Calculated properties

With SCAN0, we obtain for MgPbSe<sub>2</sub> (No. 26) a calculated smallest direct gap of 3.537 eV and a median energy of the optical transitions of 6.049 eV.

With r2SCAN, we obtain for inverse perovskite Ba<sub>3</sub>GeO (No. 62) a lattice constant a of 7.638 Å, a lattice constant b of 10.76 Å, a lattice constant c of 7.546 Å, a density of 5.361 g/cm³, a mean distance to the nearest neighbour of 2.857 Å and a shortest distance from O to its first shell of neighbours of 2.742 Å. As measured, it has a = 7.592, b = 10.732, c = 7.559 Å (orthorhombic inverse perovskite, ceramic, 300 K, powder XRD, on the paper's own axes).

With PBEsol, we obtain for Co<sub>4</sub>TaGe<sub>6</sub> (No. 121) a formation energy of -0.21 eV/atom.

With MS2, we obtain for TaSiC<sub>2</sub> (No. 156) a density of states within about 0.4 eV of the Fermi level of 0.322 states/eV per atom.

With LDA, we obtain for PtNiFe<sub>2</sub> (No. 123) a formation energy of -0.12 eV/atom.

With rVV10, we obtain for WHf<sub>2</sub>S<sub>5</sub>Te (No. 156) an elastic constant C44 of 12.85 GPa and a Poisson's ratio (Hill average) of 0.244.

With rev-vdW-DF2, we obtain for NiIrPt4Al8 (P2/m) a density of states within about 0.4 eV of the Fermi level of 0.261 states/eV per atom.

With SOGGA, we obtain for AlKTe<sub>2</sub> (No. 84) a volume of 45.8 Å³/atom.